With r2SCAN meta-GGA, we obtain for Mo$_{4}$Nb$_{2}$W$_{3}$ in P$\bar{3}$m1, no. 164 ((0001)-plane biaxial strain: +0.5%) a volume of 16.3 Å³/atom.
As measured, unstrained Ag3Sn (Pmmn) has a volume of 18.49 Å³/atom (diffraction). Calculations on epsilon-Ag$_{3}$Sn (under uniaxial strain of -0.75% in the [010] direction) with r2SCAN meta-GGA yield a volume of 18.8 Å³/atom.
Calculations on Ga$_{2}$InPd$_{3}$Rh$_{3}$Zn$_{3}$ in Cmm2, no. 35 (at 4 GPa) with MACE-MPA-0 (machine-learned potential) yield a volume of 14.4 Å³/atom.
With r2SCAN meta-GGA, we obtain for Ru2AlSi in Fm-3m (-0.5% uniaxial strain along [110]) a volume of 12.6 Å³/atom.
Calculations on Ag$_{2}$Ga$_{2}$SeTe$_{3}$ in C2, no. 5 with MACE-MPA-0 (machine-learned potential) yield a volume of 30.2 Å³/atom.
With DFT (PBEsol), we obtain for Pb3Zn3SeTe5 in P3m1 (at 1.5 GPa) a volume of 32.5 Å³/atom.
Calculations on LiCuGa2S4 in I-4 with SevenNet-0 (machine-learned potential) yield a volume of 19.6 Å³/atom.
Calculations on LaLuS$_{3}$ in Cmcm, no. 63 with rev-vdW-DF2 yield a volume of 23.3 Å³/atom.
With PET-OMat-S (machine-learned potential), we obtain for Cu$_{3}$Ni$_{2}$Zn in P6/mmm, no. 191 a volume of 12.9 Å³/atom.
With r2SCAN meta-GGA, we obtain for BaCaLa$_{2}$Rh in P4/mmm, no. 123 a volume of 38.6 Å³/atom.
Experiment gives unstrained TaTe4 (P4cc) a volume of 28.89 Å³/atom (diffraction). With r2SCAN meta-GGA, we obtain for tantalum tetratelluride in P4/mcc, no. 124 (under uniaxial strain of +1.6% in the [001] direction) a volume of 30.7 Å³/atom.
With PET-OMat-S (machine-learned potential), we obtain for SrCoF6 in R-3m (+0.75% uniaxial strain along [1-100]) a volume of 12.8 Å³/atom.